Computed values

Crystal & Symmetry & System & Functional & Remark & Result & expt. \\
\hline
orthorhombic Co$_7$Pt & Fmm2 & cell parameters taken from Ru$_7$Pt & LAK & - & near-Fermi-level density of states (DOS, window half-width ≈ 0.2 eV) 0.788 states/eV per atom; spin polarisation near the Fermi level -68.63 %; maximum site-projected spin moment 2.153 Bohr magnetons & - \\
rhombohedral Ba$_2$BiBr & R$\bar{3}$m & under biaxial strain of -1% in the (0001) plane & HSE06 & - & average volume per atom 43.5 Å3/atom & - \\
tetragonal HfZrTi$_2$Pd$_4$Cu$_4$Al$_4$ & I$\bar{4}$2m & - & r2SCAN & - & lattice parameter along the a axis 6.199 Å; unit-cell parameter c 12.46 Å; D$_{calc}$ 8.003 g/cm^3; average nearest-neighbor distance 2.653 Å & - \\
BeHgMgS3 & Imm2 & - & MACE-MPA-0 (machine-learned potential) & without LO-TO splitting & highest phonon wavenumber at q = 0 (without LO–TO splitting) 491 cm^-1 & - \\
Ag5Sn & Amm2 & - & rMS-RPBEl & - & near-Fermi-level density of states (DOS, window half-width ≈ 0.2 eV) 0.275 states/eV per atom & - \\
corundum-type Mg$_4$Ta$_2$O$_9$ & - & under biaxial strain of +1.5% in the (0001) plane & MACE-MPA-0 (machine-learned potential) & - & ΔE vs. the undeformed cell 4.979 meV per atom; average in-plane stress (tensile positive) 4.662 GPa & - \\
rhombohedral FeCo$_5$Pd & R3m & -2.4% uniaxial deformation along [11$\bar{2}$0] & EAM (force field) & - & average volume per atom 11.8 Å3/atom & - \\
tetragonal Ba$_2$RuNbO$_6$ & P4/mmm & P4/mmm configuration, 67% heteroatomic pairs & PBEsol & - & maximum site-projected spin moment 0.347 Bohr magnetons & - \\
Cd4S3Se & P3m1 & - & PBEsol & - & average volume per atom 25.7 Å3/atom & - \\
ScMnAu2 & P4/mmm & - & PBEsol & not the ground state; doubtful & magnetocrystalline anisotropy energy E$_{MCA}$ (positive favors an easy axis) 0.246 meV per atom; K$_u$ 2.298 MJ/m³ & - \\
triclinic C$_4$H$_{12}$F$_4$O$_2$S$_2$Sn$_2$ & P$\bar{1}$ & 1.5 GPa & r2SCAN+D3(BJ) & without LO-TO splitting & highest phonon wavenumber at q = 0 (without LO–TO splitting) 3194 cm^-1 & - \\
Ir3Se2Te4 & C2/m & +0.75% uniaxial strain along [100] & r2SCAN & - & lattice parameter along the a axis 19.72 Å; cell length b 3.934 Å; unit-cell parameter c 5.265 Å; D$_{calc}$ 10.13 g/cm^3; average nearest-neighbor distance 2.580 Å; smallest first-neighbour distance of tellurium 2.601 Å & - \\
tetragonal SrCdCr$_2$O$_8$ & I$\bar{4}$m2 & - & CAM-B3LYP+SOC & - & computed band gap 6.99 eV & - \\
FeB-type MnB & Pnma & spins up-up-down-down & LDA & - & maximum site-projected spin moment 1.149 Bohr magnetons & - \\
triclinic C$_9$H$_8$ClNO$_3$ & P$\bar{1}$ & 1.5 GPa & HSE06+D3 & - & average volume per atom 9.7 Å3/atom & C9H8ClNO3 (P-1) at ambient pressure: volume 10.76 Å³/atom (120 K, diffraction) \\
calcite-type FeBO$_3$ & - & - & TPSS & - & net magnetic moment μ 0.00 μB/atom & - \\
cubic SnO$_2$ & Pa$\bar{3}$ & +3.38% [110]/[001] shear strain & r2SCAN & - & electron band mass 0.17 mₑ & unstrained SnO2 (P42/mnm): electron mass 0.3 m_e (density-of-states) \\
rhombohedral Ti$_3$VWN$_5$ & R3m & - & MACE-MPA-0 (machine-learned potential) & - & average volume per atom 9.5 Å3/atom & - \\
monoclinic Cu$_2$MnSiS$_3$Se & Cm & 7.5 GPa & optPBE-vdW & - & net magnetic moment μ 0.62 μB/atom & - \\
trigonal ZnBr$_2$ & P$\bar{3}$m1 & - & BEEF-vdW & - & elastic tensor component C$_{33}$ 19.23 GPa; elastic tensor component C$_{44}$ 2.90 GPa; Hill-averaged Poisson ratio 0.349 & - \\
trigonal Co$_6$N & P$\bar{3}$1m & ferromagnetic & WC & - & net magnetic moment μ 1.13 μB/atom & - \\
Zr3Ti3Ta2N2 & Fmmm & - & HSE06 & - & average volume per atom 16.1 Å3/atom & - \\
tetragonal AgGaSe$_2$ & P$\bar{4}$m2 & - & vdW-DF3-opt2 & - & G$_H$ 15.99 GPa; Young's modulus (Voigt–Reuss–Hill average) 43.75 GPa; elastic tensor component C$_{11}$ 81.90 GPa; elastic tensor component C$_{12}$ 30.03 GPa; elastic tensor component C$_{13}$ 49.15 GPa; elastic tensor component C$_{33}$ 80.51 GPa & - \\
rhombohedral Mn$_4$Co$_8$Sn$_3$Si & R$\bar{3}$m & - & r2SCAN & - & average volume per atom 12.6 Å3/atom & - \\